Calculated properties

trigonal CdBeSeTe [P3m1, #156]
functional: SCAN
calculated lowest direct bandgap: 1.566 eV

rhombohedral zinc silicon nitride [R3m, #160]
functional: PBE0@PBE
calculated lowest direct bandgap: 2.898 eV

cubic barium titanate
functional: DFT-PBE
calculated lowest direct bandgap: 1.950 eV
lab value: band gap 3.41 eV (thermal gap from high-temperature equilibrium conductivity (above 600 C), conductivity minimum vs PO2)

CdHgZnTe3 [P3m1], -2.4% biaxial strain in the (0001) plane
functional: optB88-vdW
remark: doubtful: the gap is so narrow that the bands may be crossed or inverted
calculated lowest direct bandgap: 0.033 eV

PbF2 [P41212]
functional: DFT-PBEsol
calculated lowest direct bandgap: 4.250 eV
lab value: PbF2 (cubic, Fm-3m): band gap 5.0 eV

SnZnTe2, atomically thin sheet
functional: PBE0@PBE
calculated lowest direct bandgap: 2.541 eV

Al4Se3S [P3m1], +0.8% biaxial strain in the (0001) plane
functional: PBE+D3(BJ)
calculated lowest direct bandgap: 2.029 eV

cubic ordered Cs0.25K0.75Cl [Pm-3m, #221], +0.8% isotropic strain within the (001) plane
functional: WC
calculated lowest direct bandgap: 4.560 eV

trigonal SnGeSi2O8 [P3, #143], at 4 GPa
functional: HSE06@PBE
calculated lowest direct bandgap: 5.011 eV

rhombohedral LiNbS3 [R3c, #161], (0001) biaxial strain, ε∥ = -4.5%, ε⊥ = 0
functional: DFT-PBE
calculated lowest direct bandgap: 0.677 eV

monoclinic ordered Cd0.75Hg0.25Se [Pm, #6]
functional: PBE+D3(BJ)
calculated lowest direct bandgap: 0.170 eV

matlockite-type SrFCl [P4/nmm], +1.5% uniaxial strain along [100]
functional: PBE0@PBE
calculated lowest direct bandgap: 8.122 eV

rhombohedral GaAl6N7 [R3m, #160], at 20 GPa
functional: DFT (r2SCAN)
calculated lowest direct bandgap: 4.442 eV

4H-silicon carbide, +1% isotropic strain within the (0001) plane
functional: DFT-PBE
calculated lowest direct bandgap: 3.362 eV
lab value: unstrained SiC (3C, F-43m): smallest direct gap 6.0 eV (298 K)

wurtzite MgTe [P63mc]
functional: PBE+D3(BJ)
calculated lowest direct bandgap: 2.577 eV
lab value: band gap 3.49 eV (β, wurtzite, direct)

orthorhombic boron nitride [Fmm2, #42], +1.5% isotropic strain within the (010) plane
functional: mBJ
calculated lowest direct bandgap: 6.211 eV
lab value: BN (hexagonal layered, P63/mmc): smallest direct gap 6.36 eV (film, 300 K, photocurrent excitation spectroscopy)

tetragonal La2ScAlO6 [P4/mmm, #123]
functional: hybrid DFT (HSE06)
calculated lowest direct bandgap: 4.356 eV

monoclinic aluminum chloride [C2/m, #12]
functional: HSE06@PBE
calculated lowest direct bandgap: 6.681 eV

wurtzite aluminum antimonide [P63mc, #186], (11-20) biaxial strain, ε∥ = +2.4%, ε⊥ = 0
functional: GLLB-SC
calculated lowest direct bandgap: 1.688 eV
lab value: unstrained AlSb (F-43m): smallest direct gap 2.3 eV (300 K)

rhombohedral LiBiTi2O6 [R3, #146], +2% isotropic strain within the (0001) plane
functional: hybrid DFT (HSE06)
calculated lowest direct bandgap: 4.150 eV

tetragonal hafnium oxide [I41/amd, #141], keeping the TiO2 lattice
functional: GW (G₀W₀@PBEsol)
calculated lowest direct bandgap: 6.726 eV
lab value: unstrained HfO2 (monoclinic, P21/c): smallest direct gap 5.61 eV (powder, 300 K, diffuse reflectance)

monoclinic indium monotelluride [C2/m, #12], -4.5% isotropic strain within the (001) plane
functional: HSE06@PBE
calculated lowest direct bandgap: 0.897 eV
lab value: unstrained InTe (I4/mcm): band gap 0.22 eV (polycrystal, optical absorption)

Mg2PCl [R3m], +2.4% biaxial strain in the (0001) plane, other dimensions held
functional: HSE06@PBE
calculated lowest direct bandgap: 1.040 eV

hexagonal diamond Si [P63/mmc]
functional: hybrid DFT (HSE06)
calculated lowest direct bandgap: 1.724 eV
lab value: Si (Fd-3m): smallest direct gap 3.48 eV

monoclinic Cd6TeS3Se2 [Cm, #8], +1% isotropic strain within the (001) plane
functional: DFT-PBE
calculated lowest direct bandgap: 0.471 eV

trigonal silver antimony selenide [P3m1, #156], at 6 GPa
functional: AM05
calculated lowest direct bandgap: 0.416 eV

tetragonal barium magnesium fluoride [P4/mmm, #123]
functional: HSE06@PBE
calculated lowest direct bandgap: 7.449 eV
lab value: BaMgF4 (Cmc21): optical gap 9.5 eV (absorption onset from transmission and excitation spectra)

trigonal ordered ZnS0.5Te0.5 [P3m1, #156], at 1 GPa
functional: DFT-PBE
calculated lowest direct bandgap: 0.265 eV

PbTiBr6, sheet, +1.6% uniaxial strain along a shortest lattice vector
functional: hybrid DFT (HSE06)
calculated lowest direct bandgap: 2.389 eV

cubic potassium hexabromoselenate [Fm-3m, #225], -0.5% uniaxial strain parallel to [110]
functional: PBE0
calculated lowest direct bandgap: 3.427 eV

tetragonal zirconia [P42/nmc, #137], -2% isotropic strain within the (001) plane
functional: HSE06@PBE
calculated lowest direct bandgap: 6.298 eV
lab value: ZrO2 (tetragonal, P42/nmc): smallest direct gap 5.87 eV (film, nanostructure, 5 nm layers in Al2O3 nanolaminate, Al2O3 absorption subtracted, optical transmission and reflection)

WSSe [R3m]
functional: DFT (r2SCAN)
calculated lowest direct bandgap: 1.936 eV
lab value: WSSe (alloy, P63/mmc): optical gap 1.77 eV (1 layer, micro-photoluminescence peak)